crystal; space group; case; measured; functional; remark; result
InBAsSb; Pmm2; -; -; r²SCAN; -; "lattice constant a 3.460 Å; lattice constant b 4.072 Å; lattice constant c 6.488 Å; density 5.855 g/cm³; mean distance to the nearest neighbour 2.298 Å"
argutite (GeO2); -; at 5 GPa; GeO2 (rutile, P42/mnm) at ambient pressure: band gap 4.68 eV; revPBE+D3(BJ); -; calculated smallest direct gap 1.401 eV
In3GaP4; Pmmm; at 3 GPa; -; GGA-PBEsol; -; "lattice constant a 3.745 Å; lattice constant b 3.768 Å; lattice constant c 10.76 Å; density 5.884 g/cm³; mean distance to the nearest neighbour 2.676 Å; shortest distance from P to its first shell of neighbours 2.575 Å"
Sr2ZrHfO6; Pmm2; on the lattice of Sr2ZrTiO6; -; GGA-PBEsol; -; calculated smallest direct gap 3.996 eV
NbMo3N4; P-6m2; -; -; r²SCAN; -; density of states within about 0.2 eV of the Fermi level 0.331 states/eV per atom
AlBAs2; R3m; +3% uniaxial strain along [0001]; -; r²SCAN; -; volume 18.6 Å³/atom
TiAlO3; R3c; -; -; DFT-LDA; -; formation energy -3.21 eV/atom
ScAl3O6; Cm; -; -; GGA-PBE; -; hole mass (harmonic mean over directions) 2.485 m_e
Ir3Pt; Pm-3m; -; -; GGA-PBEsol; -; "density of states within about 0.2 eV of the Fermi level 1.227 states/eV per atom; shear modulus (Hill average) 191.7 GPa; Young's modulus (Hill average) 488.7 GPa; elastic constant C11 563.7 GPa; elastic constant C12 259.9 GPa; elastic constant C44 224.0 GPa"
Ta2O5; Pmmn; -; -; GGA-PBEsol; doubtful; mean distance to the nearest neighbour 1.930 Å
Ru2PtNi2Si10; R3m; -; -; PET-OMat-S (machine-learned potential); -; lowest optical phonon at the zone centre (negative if imaginary) 41.16 cm⁻¹
CsRbCl2; P-3m1; +2% biaxial strain in the (0001) plane; -; PBE0; -; calculated smallest direct gap 6.946 eV
TiAu2; I4/mmm; -; volume 16.74 Å³/atom (diffraction); GGA-PBE; -; volume 17.3 Å³/atom
Sn3S4Se2; Cm; -0.75% biaxial strain in the (001) plane; -; PBE+D3(BJ); -; "hole mass (harmonic mean over directions) 0.890 m_e; energy relative to the unstrained cell 1.166 meV/atom; mean in-plane stress, positive in tension -1.045 GPa"
GaAlP2; P3m1; -; -; GGA-PBEsol; -; "density 3.245 g/cm³; mean distance to the nearest neighbour 2.359 Å; lattice constant a 3.847 Å; lattice constant c 6.334 Å; mean distance from the P site to its 4 nearest neighbours 2.362 Å"
As2Te3; C2/m; +1.6% uniaxial strain along [100]; -; r²SCAN+rVV10; -; lowest optical phonon at the zone centre (negative if imaginary) 37.83 cm⁻¹
WTe2; -; sheet; -; GGA-PBEsol; without LO-TO splitting; highest zone-center phonon frequency 247 cm-1
Te; Pm-3m; +1.5% biaxial strain in the (110) plane; unstrained Te (hexagonal, P3121): band gap 0.33 eV; MS2; -; calculated band gap 0.00 eV
Cd2AsH; P4/mmm; -; -; PW91; -; volume 18.9 Å³/atom
GeSi2; P3m1; -1.6% biaxial strain in the (11-20) plane; -; GGA-PBEsol; -; "energy relative to the unstrained cell 6.514 meV/atom; mean in-plane stress, positive in tension -3.177 GPa"
ScGe2NbO8; I-4; -1% uniaxial strain along [001]; -; GGA-PBEsol; -; "lattice constant a 4.803 Å; lattice constant c 10.31 Å; density 5.742 g/cm³; mean distance to the nearest neighbour 1.831 Å; shortest distance from Nb to its first shell of neighbours 2.031 Å; longest distance from Nb to its first shell of neighbours 2.181 Å"
Ge7Si; Pmn21; -; -; PET-OMAD-S (machine-learned potential); -; "shear modulus (Hill average) 43.39 GPa; Young's modulus (Hill average) 107.8 GPa; Poisson's ratio (Hill average) 0.243; Vickers hardness (empirical estimate) 6.552 GPa; longitudinal speed of sound in a polycrystal 5.062 km/s; transverse speed of sound in a polycrystal 2.951 km/s"
NbAl5; P6322; -; -; r²SCAN; -; volume 16.0 Å³/atom
VPtSe4; P2/m; at 6 GPa; -; PET-OMat-S (machine-learned potential); -; volume 19.4 Å³/atom